DFT-PBE predicts that K₂AgP in Cmcm, orthorhombic has a heat of formation of -0.37 eV per atom.
DFT (r2SCAN) predicts that Ti₂Nb₃Re₂Cu in R3̄m, rhombohedral has an average volume per atom of 15.8 Å3/atom.
r2SCAN+U gives CsBi₂Fe₂O₇ in P312, trigonal a mass per unit volume of 6.18 g/cm³, a formation energy with respect to competing phases of 104 meV/atom and an electronic density of states at the Fermi level N(E_F) of 0.03 per eV per atom.
DFT (r2SCAN) gives RbInPb in P4/nmm, tetragonal an average volume per atom of 37.5 Å3/atom.
DFT (r2SCAN) predicts that LiMnS₂ in Pnnm, orthorhombic has a largest local moment of 3.59 μB, a saturation magnetization of 0.00 T and an E(lowest non-FM order) − E(FM) of -20 meV per magnetic atom.
DFT (r2SCAN) gives RaZn₂As₂ in I4/mmm, tetragonal a mass per unit volume of 7.02 g/cm³, a formation energy with respect to competing phases of 7 meV/atom and a cohesion energy of 2.80 eV per atom.
r2SCAN+U predicts that MnO₂ (manganese dioxide) in Cmcm, orthorhombic has an average volume per atom of 10.2 Å3/atom. In the lab, MnO2 (P42/mnm) shows a volume of 9.26 Å³/atom (diffraction).
G0W0 from r2SCAN (with r2SCAN's spin-orbit coupling added) gives NaSbSe2 in Cc a theoretical spin-orbit-corrected G0W0 minimum direct gap of 1.48 eV and a theoretical direct QP gap minus fundamental QP gap (G_0W_0, SOC included) of 0.11 eV.
DFT (r2SCAN) predicts that AgScTe₂ in R3̄m, rhombohedral has a magnetic moment of 0.00 μB per atom.
DFT-PBE gives AgInS₂ (silver indium sulfide) in F4̄3m, cubic a theoretical smallest direct gap of 1.48 eV. Experiment gives AgInS2 (chalcopyrite, I-42d) a band gap of 1.9 eV (298 K, low-temperature form).
rev-vdW-DF2 gives CsAgCl₂ in P4/nmm, tetragonal an average volume per atom of 30.8 Å3/atom. Measurements on CsAgCl2 (Cmcm) find a volume of 29.84 Å³/atom (diffraction).
DFT-PBE predicts that Ca₆Cu₂Sn₇ in C2/m, monoclinic has a mass per unit volume of 4.89 g/cm³, a formation energy with respect to competing phases of -12 meV/atom, a cohesion energy of 3.26 eV per atom and an electronic density of states at the Fermi level N(E_F) of 0.342 per eV per atom.
r2SCAN+rVV10 predicts that Li7ZnB3N6 in C2 has an average volume per atom of 9.8 Å3/atom.
DFT-PBE predicts that CeTa₂B₃ in Cmcm, orthorhombic has a mass per unit volume of 10.63 g/cm³, a formation energy with respect to competing phases of 29 meV/atom, a cohesion energy of 7.22 eV per atom and an electronic density of states at the Fermi level N(E_F) of 0.81 per eV per atom.
DFT (r2SCAN) predicts that Ta₃Mn₈Al₅ in I4/mmm, tetragonal has a mass per unit volume of 7.96 g/cm³, a formation energy with respect to competing phases of 18 meV/atom, a cohesion energy of 4.47 eV per atom and an electronic density of states at the Fermi level N(E_F) of 0.45 per eV per atom.
DFT-PBE gives La₂MoO₆ in Ccce, orthorhombic a magnetic moment of 0.00 μB per atom.
r2SCAN+U gives CoSn(BO₃)₂ in R3̄, rhombohedral a bulk modulus B_0 of 169 GPa.
hybrid DFT (HSE06) gives KTaN₂ in P6₃/mmc, hexagonal a theoretical band gap of 2.09 eV. Experimentally, KTaN2 (Pbca) has a band gap of 2.5 eV (powder, diffuse reflectance).
DFT (r2SCAN) predicts that VNi6Rh in Cmmm has an average volume per atom of 11.2 Å3/atom.
DFT-PBE gives Y3Rh in Pnma a magnetic moment of 0.00 μB per atom.
DFT (r2SCAN) gives Zr₄N₅ in I4/m, tetragonal an average volume per atom of 13.1 Å3/atom.
DFT (r2SCAN) gives La₄N₂Se₃ in C2/c, monoclinic an average volume per atom of 25.6 Å3/atom.
DFT (r2SCAN) gives CuZn₂GaSe₄ in I4̄, tetragonal a theoretical band gap of 0.90 eV.
DFT (r2SCAN) predicts that LiCoS₂ in I4̄2d, tetragonal has a heat of formation of -0.73 eV per atom.